rhombohedral Ba2BiSbO6: calculated and measured properties

Lattice constant a
- calculated, PBEsol: 6.07 Å
- calculated, r2SCAN: 6.08 Å
- calculated, PBE: 6.143 Å
- calculated, HSE06: 6.066 Å
- measured: 6.059 Å (diffraction)

Lattice constant c
- calculated, r2SCAN: 14.73 Å
- calculated, HSE06: 14.7 Å
- calculated, PBE: 14.84 Å
- calculated, PBEsol: 14.62 Å
- measured: 14.781 Å (diffraction)
- measured: 14.781 Å (diffraction)

Volume
- calculated, vdW-DF-C09: 15.9 Å³/atom
- calculated, r²SCANh: 15.59 Å³/atom
- calculated, vdW-DF2: 17 Å³/atom
- calculated, HSE06: 15.62 Å³/atom
- calculated, PBE: 16.16 Å³/atom
- calculated, MACE-MPA-0 (machine-learned potential): 16.32 Å³/atom
- calculated, r2SCAN: 15.72 Å³/atom
- calculated, PBEsol: 15.55 Å³/atom
- calculated, LDA: 15.19 Å³/atom
- calculated, SevenNet-0 (machine-learned potential): 16.25 Å³/atom
- calculated, HISS: 15.39 Å³/atom
- calculated, WC: 15.93 Å³/atom
- calculated, SCAN+rVV10: 15.57 Å³/atom
- calculated, PBE+D3: 16.49 Å³/atom
- measured: 15.66 Å³/atom (diffraction)